Formula; Symmetry; Case; measured; Theory; Atomic volume [Å³/atom]
AuTe2I; Pmma; -1.5% biaxial strain in the (010) plane; unstrained AuTe2I (Pmma): volume 30.24 Å³/atom (diffraction); MACE-MPA-0 (machine-learned potential); 33.4
SiGe; I-4m2; (001) biaxial strain, ε = -0.8%; -; DFT-PBEsol; 21.1
WTa; Cmmm; under uniaxial strain of +3% in the [100] direction; -; RPBE; 17.4
HfMn3Fe3Ge6; P2; -2% uniaxial strain along [100]; -; DFT-PBEsol; 13.1
Ga5In3TeSe7; Cm; -; -; PBE+D3(BJ); 27.0
ZnMg3Si2O8; R-3m; (0001) biaxial strain, ε = +0.8%; -; DFT-PBE; 9.9
MnNiTi2O6; R3; -; -; rigid-ion Morse (force field); 10.8
NbTaN2; Pm; under uniaxial strain of -2% in the [100] direction; -; DFT-PBEsol; 11.1